hexagonal Lu5Ge3 [P63/mcm, No. 193]
functional: HSE06+D3
cell volume per atom: 22 Å³ per atom

cubic Hf3N4
functional: revPBE
cell volume per atom: 11 Å³ per atom
experiment: volume = 10.75 Å³/atom (diffraction)

wurtzite-stannite Cu2MgSiS4
functional: B3LYP
cell volume per atom: 20 Å³ per atom
experiment: volume = 18.83 Å³/atom (293 K, diffraction)

Ba2YInSe5 [Cmc21]
functional: RPBE
cell volume per atom: 32 Å³ per atom
experiment: volume = 29.37 Å³/atom (153 K, diffraction)

Er3Al5O12 [Ia-3d]
functional: revPBE
cell volume per atom: 11 Å³ per atom
experiment: volume = 10.72 Å³/atom (102 K, diffraction)

columbite-type CaNb2O6
functional: r²SCAN+rVV10
cell volume per atom: 12 Å³ per atom
experiment: volume = 12.41 Å³/atom (diffraction)

δ-AuSn [P63/mmc, No. 194]
functional: RPBE
cell volume per atom: 25 Å³ per atom
experiment: volume = 22.35 Å³/atom (diffraction)

hexagonal YNiAl [P-62m, No. 189]
functional: BLYP
cell volume per atom: 19 Å³ per atom

orthorhombic PdSe2 [Pbca]
functional: r²SCAN+D4
cell volume per atom: 22 Å³ per atom
experiment: volume = 21.20 Å³/atom (diffraction)

orthorhombic perovskite ScAlO3
functional: MS2
cell volume per atom: 9 Å³ per atom
experiment: volume = 9.30 Å³/atom (293 K, diffraction)

orthorhombic IrS2 [Pnma, No. 62]
functional: RPBE
cell volume per atom: 17 Å³ per atom
experiment: volume = 16.54 Å³/atom (diffraction)

tetragonal BeSO4 [I-4, No. 82]
functional: r²SCAN+D3
cell volume per atom: 11 Å³ per atom
experiment: volume = 11.59 Å³/atom (diffraction)

tetragonal Na3PS4 [P-421c]
functional: r²SCAN0
cell volume per atom: 21 Å³ per atom
experiment: volume = 21.44 Å³/atom (300 K, diffraction)

cubic HoIr [Pm-3m, No. 221]
functional: r²SCAN+rVV10
cell volume per atom: 19 Å³ per atom
experiment: volume = 19.36 Å³/atom (diffraction)

HgCr2S4 [Fd-3m]
functional: MS2
cell volume per atom: 19 Å³ per atom

monoclinic PbSiO3 [P2/c, No. 13]
functional: HSEsol
cell volume per atom: 15 Å³ per atom
experiment: volume = 14.79 Å³/atom (diffraction)

green phase BaSm2CuO5
functional: HSE06
cell volume per atom: 14 Å³ per atom
experiment: volume = 14.42 Å³/atom (diffraction)

β-Ti3Au [Pm-3n, No. 223]
functional: r²SCAN-L
cell volume per atom: 17 Å³ per atom
experiment: volume = 16.54 Å³/atom (diffraction)

monoclinic GaCl3 [C2/m, No. 12]
functional: PBE0
cell volume per atom: 36 Å³ per atom
experiment: volume = 29.31 Å³/atom (diffraction)

hcp Mg [P63/mmc]
functional: LDA
cell volume per atom: 22 Å³ per atom
experiment: volume = 23.79 Å³/atom (diffraction)

seligmannite PbCuAsS3
functional: MS2
cell volume per atom: 22 Å³ per atom
experiment: volume = 22.44 Å³/atom (diffraction)

L21 Co2FeGe
functional: revTPSS
cell volume per atom: 11 Å³ per atom

tetragonal LuNi2B2C [I4/mmm, No. 139]
functional: r²SCAN+D4
cell volume per atom: 10 Å³ per atom

full-Heusler Ni2ZrSn
functional: RPBE
cell volume per atom: 16 Å³ per atom
experiment: volume = 15.45 Å³/atom (diffraction)